First-principles data

[LDA] alpha-gallium oxide: volume = 10 Å³ per atom [experimental value: Ga2O3 (C2/m): volume 10.44 Å³/atom (273 K, diffraction)]
[GGA-PBEsol] monoclinic copper germanium sulfide in Cc: volume = 18 Å³ per atom
[GGA-PBEsol] BaPb₂As₂O₈ in P1, biaxial ε∥ = -2%, (010) plane: volume = 15 Å³ per atom
[GGA-PBEsol] Cs₂HgGeCl₆ in Amm2, uniaxial strain ε = -0.75% along [001]: volume = 29 Å³ per atom